| crystal | space group | system | theory | remark | result | observed |
|---|---|---|---|---|---|---|
| Ba2TiSnO6 | Fm-3m | at 6 GPa | HSE | - | calculated energy band gap 4.80 eV | - |
| rhombohedral V4ZrN5 | R-3m, no. 166 | - | PET-OMat-S (machine-learned potential) | - | lowest ω_opt(Γ) (< 0 if imaginary) 109.7 cm⁻¹ | - |
| fcc Co | - | - | LDA | - | density ρ 9.756 g/cm3; mean NN distance 2.421 Å; lattice parameter along the a axis 3.423 Å; d_min(Co–any atom) 2.421 Å | density = 8.8 g/cm³ (fcc, 298 K), a = 3.54 Å (fcc, 298 K) |
| orthorhombic CuGaSe2 | Pmn21, no. 31 | - | LDA | - | average DOS within approximately ±0.2 eV of the Fermi level 0.048 states/eV per atom | - |
| PbSiN2 | P3m1 | - | PBE+D3(BJ) | doubtful | ε_s 11.9 | - |
| trigonal BaSr2Ti3O9 | P-3m1, no. 164 | +2% biaxial (0001) strain at constant perpendicular cell length | GGA-PBE | - | calculated minimum direct band gap 1.862 eV | - |
| SrSi2-type BaSi2 | - | - | GGA-PBEsol | without LO-TO splitting | ω_max(Γ) 369 cm⁻¹ | BaSi2 (orthorhombic, Pnma): highest zone-centre phonon = 486 cm⁻¹ (film, Raman microscopy) |
| trigonal Hf2ZrS3Se3 | P3m1, no. 156 | +1.5% biaxial (0001) strain at constant perpendicular cell length | r2SCANh | - | calculated minimum direct band gap 1.959 eV | - |
| cubic CdTe | - | +1.5% biaxial (001) strain at constant perpendicular cell length | r²SCAN | - | mean NN distance 2.868 Å; d_min(Te–first shell) 2.868 Å; longest Te–X distance (X = first-shell neighbor) 2.868 Å | - |
| rhombohedral Li3Ca3CdPb | R-3m, no. 166 | - | MACE-MPA-0 (machine-learned potential) | - | K_0 22 GPa | - |
| rhombohedral TiNbCSi | R3m, no. 160 | - | GGA-PBEsol | - | ΔH_f -0.66 eV per atom | - |
| CuMnO2 | P-1 | at 10 GPa | GGA-PBEsol | - | largest single-site spin moment (m_max) 3.342 μ_B | CuMnO2 (triclinic, magnetically ordered, P-1) at ambient pressure: ordered moment = 3.05 μB (powder, for Mn, earlier neutron diffraction) |
| PtZnGe2 | P-3m1 | on the lattice of PtZnSn2 | GGA-PBEsol | - | calculated energy band gap 0.00 eV | - |
| trigonal Mg2Zn2S3Se | P3m1, no. 156 | - | PET-OMat-S (machine-learned potential) | - | V/N 22.5 Å3/atom | - |
| monoclinic ZrNb2WN4 | Cm, no. 8 | - | GGA-PBE | - | mean distance d_avg of the 6 nearest atoms from the W site 2.203 Å | - |
| trigonal InBiS | P3m1, no. 156 | - | GGA-PBEsol | - | density ρ 8.014 g/cm3; mean NN distance 2.861 Å; lattice parameter along the a axis 3.651 Å; cell length c 25.56 Å; mean distance d_avg of the 6 nearest atoms from the S site 2.872 Å | - |
| BaSrTiZrO6 | F-43m | -0.8% biaxial strain in the (001) plane | GGA-PBEsol | doubtful | direction-averaged hole mass m_h (harmonic mean) 1.189 m_0 | - |
| monoclinic Pt3NiGe2Si2 | Pm, no. 6 | - | SevenNet-0 (machine-learned potential) | - | ΔH_f -0.57 eV per atom | - |
| tetragonal Ba2Fe2OS2F2 | I4/mmm, no. 139 | -3.6% [001] uniaxial strain | PET-OMat-S (machine-learned potential) | - | V/N 18.6 Å3/atom | unstrained Ba2Fe2OS2F2 (I4/mmm): volume = 18.03 Å³/atom (diffraction) |
| trigonal Te | P3221, no. 154 | +1% [1-100] uniaxial strain, lateral dimensions fixed | r2SCAN+D4 | - | strain energy per atom 0.219 meV per atom; applied uniaxial stress (σ > 0 for tension) 0.265 GPa | - |
| tetragonal TiWO5 | I4mm, no. 107 | - | LDA | - | calculated minimum direct band gap 0.628 eV | - |
| moganite (SiO2) | - | +2% [001] uniaxial strain | mBJ | doubtful | direction-averaged hole mass m_h (harmonic mean) 4.029 m_0 | - |
| HgZnS2 | P3m1 | - | GGA-PBEsol | - | C13 47.91 GPa; C33 128.0 GPa; C44 19.83 GPa | - |
| tetragonal RuO2 | P42/mnm, no. 136 | - | LDA | - | lowest ω_opt(Γ) (< 0 if imaginary) 173.1 cm⁻¹ | - |
| BiSbGa2Te6 | - | sheet, +3% biaxial strain in its plane | GLLB-SC | - | calculated energy band gap 0.90 eV | - |
| trigonal ordered Mg0.5Cd0.5Se | P3m1, no. 156 | - | GGA-PBE | without LO-TO splitting | ω_max(Γ) 262 cm⁻¹ | - |
| orthorhombic Mg6LaAg | Amm2, no. 38 | 1.5 GPa | GGA-PBE | - | lattice parameter along the a axis 4.906 Å; lattice constant b 6.230 Å; cell length c 12.44 Å; density ρ 3.428 g/cm3; mean NN distance 3.005 Å; mean distance d_avg of the 10 nearest atoms from the Ag site 3.082 Å | - |
| cubic SrTl | Pm-3m, no. 221 | - | PBE+SOC | - | calculated energy band gap 0.00 eV | - |
| trigonal TaMoS2Se2 | P3m1, no. 156 | under biaxial strain of -4.5% in the (0001) plane | PBE+D3(BJ) | - | V/N 17.8 Å3/atom | - |
| orthorhombic Ba2ZrTiO6 | Amm2, no. 38 | - | GGA-PBEsol | - | average electron effective mass 0.67 m_0 | - |
| orthorhombic CoPt2Ni | Pmmm, no. 47 | under biaxial strain of -1.5% in the (100) plane | PET-OMat-S (machine-learned potential) | - | V/N 13.1 Å3/atom | - |
| WVS2Te2 | - | nanosheet, both in-plane lattice constants changed by +1.5% | GGA-PBEsol | doubtful | work function Φ 4.81 eV | - |